First-principles data

| crystal | symmetry | system | observed | theory | remark | result |
|---|---|---|---|---|---|---|
| HfZrTi2Ni4Ge4 | Pm | - | - | r2SCAN+rVV10 | doubtful | effective mass of electrons 0.80 mₑ |
| orthorhombic AgO<sub>2</sub> | Immm, orthorhombic | - | - | optB88-vdW | - | mean density of states in a window of roughly ±0.2 eV centred on E<sub>F</sub> 1.057 states/eV per atom |
| K2Rb2SeSO6 | P3m1 | - | - | r2SCAN+D3(BJ) | - | effective mass of electrons 2.19 mₑ |
| orthorhombic Y<sub>2</sub>ScRh<sub>3</sub>Ni<sub>3</sub>In<sub>3</sub> | Imm2, orthorhombic | (010) biaxial strain, ε = +0.5% | - | HSE12s | - | average volume per atom 17 Å3/atom |
| tetragonal Sr<sub>2</sub>TiRuO<sub>6</sub> | I4/m, tetragonal | external pressure of 20 GPa | - | r2SCAN | - | net magnetization 0.2 μB/atom |
| PtSe | R3m | - | - | r2SCAN | - | frequency of the lowest Γ-point optical mode (negative values denote imaginary frequencies) 78.89 cm⁻¹ |
| monoclinic barium yttrium tantalate | C2/m, monoclinic | with the lattice vectors of Ba<sub>2</sub>LaTaO<sub>6</sub> | unstrained Ba2YTaO6 (Fm-3m): band gap = 4.6 eV (powder, diffuse reflectance) | HSE06 | - | calculated direct band gap 4.827 eV |
| tetragonal CdSn<sub>4</sub>Se<sub>5</sub> | I4/m, tetragonal | - | - | LDA | doubtful: it includes the strain energy of another functional's geometry | formation enthalpy -0.4 eV per atom |
| HgSb2S4 | C2/m | - | - | r2SCAN | - | effective mass of electrons 0.40 mₑ |
| tetragonal LiBaTlSb<sub>2</sub> | I-4m2, tetragonal | - | - | MS2 | doubtful: it includes the strain energy of another functional's geometry | formation enthalpy -0.6 eV per atom |
| monoclinic CsLiSnBr<sub>4</sub>Cl<sub>2</sub> | C2, monoclinic | biaxially strained by -3% in the (001) plane, cell otherwise fixed | - | HSE06 | - | frequency of the lowest Γ-point optical mode (negative values denote imaginary frequencies) 29.11 cm⁻¹ |
| monoclinic Mo<sub>2</sub>TiSe<sub>6</sub> | C2/m, monoclinic | - | - | r2SCAN+rVV10 | - | average volume per atom 21 Å3/atom |
| rhombohedral Be<sub>2</sub>Zn<sub>3</sub>S<sub>5</sub> | R3m, rhombohedral | - | - | PBEsol | - | average volume per atom 17 Å3/atom |
| tetragonal MgTiIrPt | I-4m2, tetragonal | - | - | LDA | - | mean density of states in a window of roughly ±0.2 eV centred on E<sub>F</sub> 0.307 states/eV per atom; mean Fermi speed 6.067 10⁵ m/s |
| orthorhombic SrAlGaS<sub>4</sub> | I222, orthorhombic | - | - | HSE06+BSE | - | lowest direct exciton binding energy 0.320 eV; index of refraction n at a wavelength of 589 nm accounting for electron-hole attraction 2.391 |
| hexagonal scandium monoxide | P6<sub>3</sub>/mmc, hexagonal | - | - | PBEsol | - | phonon contribution to the basal-plane electrical resistivity at 300 K 42.12 micro-ohm cm; phonon resistivity ρ<sub>ph</sub> parallel to c at T = 300 K 9.999 micro-ohm cm; electron-phonon coupling parameter 0.346; mean free path of electrons at 300 K 6.888 nm |
| rhombohedral CdAlSbSe | R3m, rhombohedral | biaxially strained by -3.6% in the (0001) plane, cell otherwise fixed | - | r2SCAN | - | energy relative to the unstrained structure 32.48 meV/atom; half-trace of the in-plane stress tensor (compression negative) -5.244 GPa |
| orthorhombic WMoIrCo | Pmmm, orthorhombic | (001) biaxial strain, ε = +2.4% | - | r2SCAN | - | calculated band gap 0.0 eV |
| tetragonal BaCoNiP<sub>2</sub> | I-4m2, tetragonal | - | - | LAK | - | net magnetization 0.4 μB/atom |
| trigonal Ba<sub>2</sub>LaS<sub>3</sub> | P-3m1, trigonal | - | - | HSE06 | - | single-crystal elastic constant C33 91.56 GPa; single-crystal elastic constant C44 43.39 GPa; isotropic Poisson ratio (VRH) 0.259; polycrystalline longitudinal sound velocity 4.573 km/s; transverse wave speed c<sub>T</sub> in a polycrystalline solid 2.610 km/s; Debye temperature (elastic) 278.8 K |
| trigonal In<sub>2</sub>Al<sub>2</sub>AsBi<sub>3</sub> | P3m1, trigonal | - | - | LAK | - | average volume per atom 35 Å3/atom |
| monoclinic Cu<sub>2</sub>ZnGeTeS<sub>3</sub> | Cm, monoclinic | - | - | SevenNet-0 (machine-learned potential) | - | transverse wave speed c<sub>T</sub> in a polycrystalline solid 1.841 km/s; Debye temperature (elastic) 223.7 K |
| tetragonal Al2GaInN4 | #111 | (001) plane strained biaxially by -1% | - | vdW-DF | - | calculated direct band gap 1.869 eV |
| tetragonal TiTa<sub>3</sub>Nb<sub>4</sub> | P4/mmm, tetragonal | - | - | PBEsol | - | formation enthalpy 0.0 eV per atom |
| La3ScS4 | Pm-3m | - | - | PBEsol | - | mean density of states in a window of roughly ±0.4 eV centred on E<sub>F</sub> 0.607 states/eV per atom; Hill-averaged shear modulus G<sub>H</sub> 41.49 GPa; VRH Young's modulus 108.0 GPa; highest Γ-point phonon frequency of the simulation cell 292.2 cm⁻¹; formation energy referenced to the Fm-3m phases of ScS and LaS 113.6 meV/atom; isotropic Poisson ratio (VRH) 0.302 |
| rhombohedral CsKS | R-3m, rhombohedral | - | - | PBEsol | doubtful | hole conductivity effective mass (directional harmonic mean) 3.015 mₑ |
| Mg4GeSe3S2 | Cm | - | - | HISS | - | effective mass of electrons 0.14 mₑ |
| AgBrCl | P21/m | +1% uniaxial strain along [010] | - | vdW-DF-C09 | - | average volume per atom 25 Å3/atom |
| RbSr2TaO5 | Immm | - | - | r2SCAN | - | effective mass of electrons 1.46 mₑ |
| tetragonal Co<sub>2</sub>ZrGe<sub>2</sub> | I4/mmm, tetragonal | - | - | PBEsol | without LO-TO splitting | highest optical phonon frequency at Γ 337 cm⁻¹ |
| trigonal PtPbBiO<sub>6</sub> | P312, trigonal | (0001) biaxial strain, ε = -1.2% | - | r2SCAN | - | frequency of the lowest Γ-point optical mode (negative values denote imaginary frequencies) 72.31 cm⁻¹ |
| La2Zn2Al4SiGe | Amm2 | - | - | HISS | - | average volume per atom 20 Å3/atom |